Formula, Space group, Case, measured, Theory, Calculated E_gap [eV]
Al2AsSb, "R3m, no. 160", -, -, r2SCAN+D3(BJ), 0.91
Mg2Cd3ZnTe6, "C222, no. 21", -, -, DFT-PBE, 1.17
PbFe2TiO6, R3, -0.5% biaxial strain in the (0001) plane, -, DFT-PBEsol, 0.72
ScGaN2, R-3m, +3% uniaxial strain along [11-20], -, DFT (LDA), 1.34
ZnSnF6, "Pm, no. 6", "+2% (100) biaxial strain, out-of-plane dimension fixed", -, r2SCAN+D3(BJ)-ATM, 2.43
antiperovskite Sc3InB, Pm-3m, -, -, AM05, 0.00
chalcopyrite LiInTe2, -, -, band gap = 1.46 eV (chalcopyrite), GW (G₀W₀@PBE), 2.33
CdHg2Te3, "C2, no. 5", uniaxial [100] strain of +3%, -, DFT (LDA), 0.44
AuCuSn8, "C222, no. 21", uniaxial [100] strain of +2%, -, DFT-PBE, 0.00
Si5Ge3Sn2, "R3m, no. 160", at 2 gigapascals, -, DFT-r2SCAN, 0.00
SrAg2, "Imma, no. 74", +2% isotropic strain within the (001) plane, -, DFT-r2SCAN, 0.00
TiSi3O8, "C2/m, no. 12", constrained to the GeSi3O8 lattice, -, PBE0, 4.39
γ-GaSe, R3m, "+1.5% biaxial strain in the (0001) plane, other dimensions held", unstrained GaSe (R3m): band gap = 2.0 eV, PBEsol0, 1.69
In2GaYN4, "P3m1, no. 156", -, -, PBE0@PBE, 1.89
AlB6N7, "Fmm2, no. 42", at 1 gigapascals, -, r2SCAN+D3(BJ), 3.57
Lu2Ge2O5, "P-3m1, no. 164", -, -, rev-vdW-DF2, 0.78